First-principles data

With DFT-r2SCAN, we obtain for cubic perovskite BaTiO3 a V/N of 13 Å3/atom. As measured, it has a volume of 13.14 Å³/atom (298 K, diffraction).
Calculations on H_i (q = 0) in intermetallic AlCu (space group P4/mmm) (32-atom cell, Al-rich) with PET-MAD-S 1.6 (machine-learned potential) (remark: doubtful: it relaxed to a cell whose proportions differ from the given one's by over 8%) yield an energy of formation of 1.1 eV.
With PBE+D4, we obtain for a film, in (001) orientation, of SiO2 (about 9 Å thick) an ionization potential (IP) of 8.1 eV.
With DFT-HSE06, we obtain for Y_Sc (q = 0) (site 2 of 3) in YSc5N6 (yttrium scandium nitride) (space group P2/m) (24-atom cell) a theoretical width of the largest electronic gap close to E_F of 0.901 eV and a theoretical E_LUMO − E_HOMO of 0.901 eV.